compound	space group	system	theory	remark	result	expt.
trigonal LaLuO6Sc2	#164	-0.5% isotropic strain within the (0001) plane	r²SCAN	-	(0001) out-of-plane strain 0.547 %	-
trigonal CGeSi2	#156	-	GGA-PBE	-	a 3.480 Å; c lattice constant 11.81 Å; crystal density 3.773 g/cc; mean nearest-neighbor separation 2.068 Å; shortest C–X distance (X in the first shell) 1.901 Å; maximum first-shell bond length around carbon 2.083 Å	-
2H-CSi	-	uniaxial [0001] strain of -1.5%	PET-OMAD-S (machine-learned potential)	without LO-TO splitting	top zone-centre optical mode 854 cm^-1	unstrained CSi (3-layer polytype, F-43m): highest zone-centre phonon 795 cm⁻¹ (Raman)
trigonal ordered W0.75Mo0.25S1.75Se0.25	#156	uniaxial [1-100] strain of -1.5%	HSE06@PBE	-	calculated bandgap energy 1.2 eV	-